With PET-MAD-S 1.6 (machine-learned potential), we obtain for Hf3Ta2NbC6 in C2/m (+1% biaxial strain in the (001) plane) a volume per atom of 12 Å³/atom.

With EAM (force field), we obtain for CuZr in Cm (-2% biaxial strain parallel to (100)) (remark: doubtful: it relaxed to a cell whose proportions differ from the given one's by over 8%) a volume per atom of 18 Å³/atom.

Calculations on Cu$_{2}$Te in Imm2 with SevenNet-l3i5 (machine-learned potential) yield a volume per atom of 22 Å³/atom.

Calculations on Ge$_{2}$HfSi$_{2}$Ti$_{3}$ in Pm with PET-MAD-S 1.6 (machine-learned potential) yield a volume per atom of 16 Å³/atom.

Calculations on BBiO$_{3}$ in Pnma (pressurized to 3 GPa) with MACE-MPA-0 (machine-learned potential) yield a volume per atom of 12 Å³/atom. As measured, BBiO3 (P21/c) at ambient pressure has a volume of 13.07 Å³/atom (diffraction).

With GFN1-xTB (tight binding), we obtain for ordered MoS$_{0.25}$Se$_{1.75}$ in Cm (pressurized to 3 GPa) a volume per atom of 19 Å³/atom.

Calculations on Ti2Mo2CN in I-4m2 with PET-OMAD-S (machine-learned potential) yield a volume per atom of 12 Å³/atom.

With PBEsol, we obtain for HLuO2 in Pa-3 a volume per atom of 10 Å³/atom.

With GFN1-xTB (tight binding), we obtain for MoS$_{5}$Se$_{3}$W$_{3}$ in Pm (pressurized to 4 GPa) a volume per atom of 17 Å³/atom.

With PBE, we obtain for Ga$_{2}$MgO$_{4}$ in R3m a volume per atom of 11 Å³/atom.

Calculations on LaO$_{3}$Sc in R$\bar{3}$c (pressurized to 4 GPa) with PET-MAD-S 1.6 (machine-learned potential) yield a volume per atom of 13 Å³/atom. Experiment gives LaO3Sc (Pnma) at ambient pressure a volume of 13.31 Å³/atom (diffraction).

Calculations on ordered Al$_{0.25}$In$_{0.75}$N in Cm with PET-OMAD-S+D3(BJ) (machine-learned potential) yield a volume per atom of 14 Å³/atom.

Calculations on AsGaIn$_{3}$N$_{3}$ in Pm (ε_[100] = -3.6%, uniaxial) with GFN1-xTB (tight binding) yield a volume per atom of 18 Å³/atom.

With PET-OMAD-S (machine-learned potential), we obtain for B27 SiTi a volume per atom of 15 Å³/atom.

With PBEsol, we obtain for Cu$_{2}$Ir$_{2}$NiRu$_{3}$ in C222 a volume per atom of 13 Å³/atom.

Calculations on CdHg$_{5}$S$_{6}$ in Pm with SevenNet-l3i5+D3(BJ) (machine-learned potential) yield a volume per atom of 26 Å³/atom.